We ran r²SCAN+rVV10 on LaMnRuO6 (P312) and found that its average volume per atom is 12.7 Å^3/atom.
We ran HSE06 on Fe2Ti2O7 (Cm) and found that its average volume per atom is 13.6 Å^3/atom.
When Fe2AlSb (P2_1) is calculated with r²SCAN+rVV10, the average volume per atom is 14.7 Å^3/atom.
When V4CrRh (Cm) is calculated with r2SCAN, the average volume per atom is 13.1 Å^3/atom.
We ran r2SCAN on Y3AcAu4Sn4 (P-43m) and found that its average volume per atom is 26.5 Å^3/atom.
When PoTeSe (P2_13) is calculated with rev-vdW-DF2, the average volume per atom is 32.7 Å^3/atom.
When Ta2Ni8Cu2Zn5Al3 (R-3m) is calculated with r2SCAN, the average volume per atom is 12.4 Å^3/atom.
When molybdenum(IV) fluoride (R-3) is calculated with r²SCAN+U+rVV10, the average volume per atom is 15.9 Å^3/atom.
We ran r²SCAN+rVV10 on NiMnS2 (P6_3mc) and found that its average volume per atom is 15.2 Å^3/atom.
When HfVZn2 (Pmn21) is calculated with r2SCAN, the average volume per atom is 15.8 Å^3/atom.
We ran r2SCAN on NbRh4Si2 (P4_2/mnm) and found that its average volume per atom is 14.5 Å^3/atom.
When BaPtAs2O5 (Pnma) is calculated with r2SCAN, the average volume per atom is 17.2 Å^3/atom.
We ran r2SCAN on Ba8Ta9O27 (P4/mmm) and found that its average volume per atom is 13.8 Å^3/atom.
We ran r2SCAN on CaCr2O4 (Pmma) and found that its average volume per atom is 11.6 Å^3/atom. In the lab, CaCr2O4 (Pmmn) shows a volume of 11.79 Å³/atom (diffraction).
We ran r²SCAN+rVV10 on ScC3Bi4 (P3) and found that its average volume per atom is 23.3 Å^3/atom.
We ran r2SCAN on ZnHf2O5 (Cmcm) and found that its average volume per atom is 13.4 Å^3/atom.
We ran r²SCAN+rVV10 on Bi2Sn2O5 (R-3m) and found that its average volume per atom is 16.9 Å^3/atom.
When Sc3ZrO5N (I2_12_12_1) is calculated with r²SCAN+rVV10, the average volume per atom is 12.1 Å^3/atom.
We ran r²SCAN+U on Li6Mn9Rh7O32 (R-3m) and found that its average volume per atom is 10.6 Å^3/atom.
We ran r2SCAN on Sm2YCuO5 (P-6m2) and found that its average volume per atom is 16.2 Å^3/atom.
We ran r²SCAN+rVV10 on Mn3SiSe5 (P222_1) and found that its average volume per atom is 24.8 Å^3/atom.
When Sn3Si (P2_1/c) is calculated with r2SCAN, the average volume per atom is 31.6 Å^3/atom.
We ran r²SCAN+U on MnInF5 (Pbam) and found that its average volume per atom is 14.9 Å^3/atom.
We ran r2SCAN on TiNbWAu (P4/nmm) and found that its average volume per atom is 16.9 Å^3/atom.
When Au3IrOF4 (P1) is calculated with r2SCAN, the average volume per atom is 14.3 Å^3/atom.
When FeWO4Cl (P4/nmm) is calculated with r²SCAN+U+rVV10, the average volume per atom is 16.4 Å^3/atom.
When ZrTi2Mo2N5 (R-3m) is calculated with r2SCAN, the average volume per atom is 10.1 Å^3/atom.
We ran r²SCAN+rVV10 on Cu2Hg2SnSe5 (P1) and found that its average volume per atom is 25.8 Å^3/atom.
When ZrSnGe2 (C2/m) is calculated with r2SCAN, the average volume per atom is 21.0 Å^3/atom.
We ran r2SCAN on CoGeS3 (Cc) and found that its average volume per atom is 21.2 Å^3/atom.
We ran r2SCAN on MnHfN (P2_1/m) and found that its average volume per atom is 12.6 Å^3/atom.
We ran r²SCAN+rVV10 on W17Sb8 (P-3m1) (no spin) and found that its average volume per atom is 20.3 Å^3/atom.